{"compound": "RaSr3S4", "space_group": "Cmmm", "method": "hybrid DFT (HSE06)", "theoretical largest eigenvalue gap in the neighborhood of the Fermi level [eV]": 3.335, "theoretical gap between the highest occupied and lowest unoccupied levels [eV]": 3.335}
{"compound": "K2PbSSe", "space_group": "P-1", "system": "neutral v(S) center, periodic cell with 30 atoms", "method": "DFT (LDA)", "remark": "doubtful", "theoretical largest eigenvalue gap in the neighborhood of the Fermi level [eV]": 0.554}
{"compound": "CaAl2O4", "space_group": "P21/m", "system": "Te substituting for Ca, 1 in 4", "method": "r²SCAN+rVV10", "theoretical largest eigenvalue gap in the neighborhood of the Fermi level [eV]": 2.500, "theoretical gap between the highest occupied and lowest unoccupied levels [eV]": 2.500}
{"compound": "GeSi2", "space_group": "P63/mmc", "method": "hybrid DFT (HSE06)", "theoretical largest eigenvalue gap in the neighborhood of the Fermi level [eV]": 0.770, "theoretical gap between the highest occupied and lowest unoccupied levels [eV]": 0.770}
{"compound": "orthorhombic potassium niobium oxide", "system": "Cl(O) center (5-fold site), 1 in every 24 substituted", "method": "hybrid DFT (HSE06)", "theoretical largest eigenvalue gap in the neighborhood of the Fermi level [eV]": 2.758, "theoretical gap between the highest occupied and lowest unoccupied levels [eV]": 0.000}
{"compound": "H3OBr", "system": "neutral v(H) center in a sheet, periodic cell with 35 atoms", "method": "DFT-PBEsol", "theoretical largest eigenvalue gap in the neighborhood of the Fermi level [eV]": 4.270, "theoretical gap between the highest occupied and lowest unoccupied levels [eV]": 0.831}
{"compound": "Cs3Li3As2", "space_group": "R-3m", "method": "DFT (r2SCAN)", "theoretical largest eigenvalue gap in the neighborhood of the Fermi level [eV]": 1.518, "theoretical gap between the highest occupied and lowest unoccupied levels [eV]": 1.518}
{"compound": "SrPbSe2", "space_group": "P4/mmm", "system": "Bi(Pb) center, 1 in every 8 substituted", "method": "DFT (r2SCAN)", "remark": "doubtful", "theoretical largest eigenvalue gap in the neighborhood of the Fermi level [eV]": 0.908}
{"compound": "CsInF3", "space_group": "R-3", "system": "neutral He interstitial, 30-atom cell", "method": "hybrid DFT (HSE06)", "theoretical largest eigenvalue gap in the neighborhood of the Fermi level [eV]": 4.093, "theoretical gap between the highest occupied and lowest unoccupied levels [eV]": 4.093}
{"compound": "Sr-åkermanite (strontium magnesium disilicate)", "method": "LMBJ", "theoretical largest eigenvalue gap in the neighborhood of the Fermi level [eV]": 7.369, "theoretical gap between the highest occupied and lowest unoccupied levels [eV]": 7.369, "experiment": "optical gap = 7.29 eV (powder, 10 K, host exciton peak in synchrotron VUV excitation spectrum)"}
{"compound": "Ag3TeSe3Br", "space_group": "R3m", "system": "Sb(Se) center, 1 in every 12 substituted", "method": "TM", "theoretical largest eigenvalue gap in the neighborhood of the Fermi level [eV]": 0.305, "theoretical gap between the highest occupied and lowest unoccupied levels [eV]": 0.305}
{"compound": "brownmillerite Sr2In2O5", "space_group": "Ima2", "method": "evGW@r²SCAN", "theoretical largest eigenvalue gap in the neighborhood of the Fermi level [eV]": 2.563, "theoretical gap between the highest occupied and lowest unoccupied levels [eV]": 2.563}
{"compound": "BaSrCdAs2", "space_group": "Cmc21", "system": "Te(As) center (6-fold site), 1 in every 12 substituted", "method": "hybrid DFT (HSE06)", "theoretical largest eigenvalue gap in the neighborhood of the Fermi level [eV]": 1.141, "theoretical gap between the highest occupied and lowest unoccupied levels [eV]": 0.000}
{"compound": "tetragonal zircon BiVO4", "space_group": "I41/amd", "system": "Co substituting for Bi, 12.5% Co", "method": "hybrid DFT (HSE06)", "theoretical largest eigenvalue gap in the neighborhood of the Fermi level [eV]": 2.406, "theoretical gap between the highest occupied and lowest unoccupied levels [eV]": 2.406, "total spin magnetic moment of the cell [Bohr magnetons]": 4, "maximum local spin moment [Bohr magnetons]": 3.146}
{"compound": "SrBi2Al2O7", "space_group": "R32", "system": "neutral v(Bi) center, periodic cell with 48 atoms", "method": "hybrid DFT (HSE06)", "theoretical largest eigenvalue gap in the neighborhood of the Fermi level [eV]": 2.249, "theoretical gap between the highest occupied and lowest unoccupied levels [eV]": 2.249, "total spin magnetic moment of the cell [Bohr magnetons]": 3, "maximum local spin moment [Bohr magnetons]": 0.765}
{"compound": "hexagonal cadmium selenide", "system": "Be(Cd) center, 5.56% Be doping", "method": "hybrid DFT (HSE06)", "theoretical largest eigenvalue gap in the neighborhood of the Fermi level [eV]": 1.645, "theoretical gap between the highest occupied and lowest unoccupied levels [eV]": 1.645, "experiment": "undoped CdSe (P63mc): band gap = 1.7 eV (bulk)"}
{"compound": "kyanite (Al2SiO5)", "method": "evGW0@r²SCAN", "theoretical largest eigenvalue gap in the neighborhood of the Fermi level [eV]": 9.101, "theoretical gap between the highest occupied and lowest unoccupied levels [eV]": 9.101, "experiment": "band gap = 9.4 eV (kyanite, 300 K, normal-incidence specular reflectance)"}
{"compound": "orthorhombic silicon disulfide", "system": "Pb(Si) center, 10% Pb doping", "method": "HSE06+D3", "theoretical largest eigenvalue gap in the neighborhood of the Fermi level [eV]": 2.384, "theoretical gap between the highest occupied and lowest unoccupied levels [eV]": 2.384}
{"compound": "ScAlO3 perovskite", "space_group": "Pnma", "system": "Li substituting for Al, 1 in 8", "method": "hybrid DFT (HSE06)", "remark": "doubtful: the cell isn't fully relaxed", "theoretical largest eigenvalue gap in the neighborhood of the Fermi level [eV]": 5.091, "theoretical gap between the highest occupied and lowest unoccupied levels [eV]": 1.278, "total spin magnetic moment of the cell [Bohr magnetons]": 2, "maximum local spin moment [Bohr magnetons]": 0.594}
{"compound": "In2Ga2Al3As7", "space_group": "Cm", "system": "P(As) center (site 3 of 4), 1 in every 14 substituted", "method": "hybrid DFT (HSE06)", "theoretical largest eigenvalue gap in the neighborhood of the Fermi level [eV]": 1.674, "theoretical gap between the highest occupied and lowest unoccupied levels [eV]": 1.674}
{"compound": "SrSnO3", "space_group": "Imma", "system": "Pt substituting for Sn, 1 in 6", "method": "DFT (r2SCAN)", "theoretical largest eigenvalue gap in the neighborhood of the Fermi level [eV]": 2.179, "theoretical gap between the highest occupied and lowest unoccupied levels [eV]": 2.179, "experiment": "SrSnO3 (Pnma): optical gap = 3.88 eV (298 K, direct allowed, undoped sample, UV-visible absorption)"}
{"compound": "Ga4AlP3As2", "space_group": "Cm", "method": "MS-B86bl", "theoretical largest eigenvalue gap in the neighborhood of the Fermi level [eV]": 1.700, "theoretical gap between the highest occupied and lowest unoccupied levels [eV]": 1.700}
{"compound": "K2SnSe3", "space_group": "P-1", "method": "DD-r²SCANH", "theoretical largest eigenvalue gap in the neighborhood of the Fermi level [eV]": 3.627, "theoretical gap between the highest occupied and lowest unoccupied levels [eV]": 3.627}
{"compound": "In2GaPAs2", "space_group": "Pm", "system": "S substituting for As (site 4 of 4), 1 in 8", "method": "hybrid DFT (HSE06)", "theoretical largest eigenvalue gap in the neighborhood of the Fermi level [eV]": 0.553, "theoretical gap between the highest occupied and lowest unoccupied levels [eV]": 0.000}
{"compound": "Ga5Al2PAs6", "space_group": "I-4m2", "system": "Sn(As) center (site 2 of 3), 1 in every 12 substituted", "method": "hybrid DFT (HSE06)", "remark": "doubtful: the cell isn't fully relaxed", "theoretical largest eigenvalue gap in the neighborhood of the Fermi level [eV]": 0.897, "theoretical gap between the highest occupied and lowest unoccupied levels [eV]": 0.000}
{"compound": "Pb4SnSeTe4", "space_group": "R-3m", "method": "DFT (r2SCAN)", "theoretical largest eigenvalue gap in the neighborhood of the Fermi level [eV]": 0.710, "theoretical gap between the highest occupied and lowest unoccupied levels [eV]": 0.710}
{"compound": "InGa7P6As2", "space_group": "Cm", "system": "Al(Ga) center (site 4 of 7), 7.14% Al doping", "method": "rVV10", "theoretical largest eigenvalue gap in the neighborhood of the Fermi level [eV]": 0.918, "theoretical gap between the highest occupied and lowest unoccupied levels [eV]": 0.918}
{"compound": "ZnIn2S2Se2", "space_group": "P1", "system": "Cl substituting for S (site 2 of 2), 1 in 10", "method": "DFT (r2SCAN)", "theoretical largest eigenvalue gap in the neighborhood of the Fermi level [eV]": 1.588, "theoretical gap between the highest occupied and lowest unoccupied levels [eV]": 0.000}
{"compound": "InGa5P4As2", "space_group": "Cm", "method": "hybrid DFT (HSE06)", "theoretical largest eigenvalue gap in the neighborhood of the Fermi level [eV]": 1.703, "theoretical gap between the highest occupied and lowest unoccupied levels [eV]": 1.703}
{"compound": "pyrite-type GeN2", "space_group": "Pa-3", "method": "hybrid DFT (HSE06)", "theoretical largest eigenvalue gap in the neighborhood of the Fermi level [eV]": 4.027, "theoretical gap between the highest occupied and lowest unoccupied levels [eV]": 4.027}
{"compound": "K2NaCoN6O12", "space_group": "Fm-3", "system": "neutral N vacancy, 44-atom cell", "method": "hybrid DFT (HSE06)", "theoretical largest eigenvalue gap in the neighborhood of the Fermi level [eV]": 3.291, "theoretical gap between the highest occupied and lowest unoccupied levels [eV]": 3.291, "total spin magnetic moment of the cell [Bohr magnetons]": 1, "maximum local spin moment [Bohr magnetons]": 0.388}
{"compound": "wolframite-type magnesium molybdate", "system": "Si(O) center (next to 1 Mg and 2 Mo), 1 in every 16 substituted", "method": "hybrid DFT (HSE06)", "theoretical largest eigenvalue gap in the neighborhood of the Fermi level [eV]": 1.482, "theoretical gap between the highest occupied and lowest unoccupied levels [eV]": 1.482, "total spin magnetic moment of the cell [Bohr magnetons]": 0.000, "experiment": "MgMoO4 (C2/m): optical gap = 4.97 eV (the energy at which the edge's Urbach tails converge, from 100 to 500 K, by optical absorption, on a single crystal)"}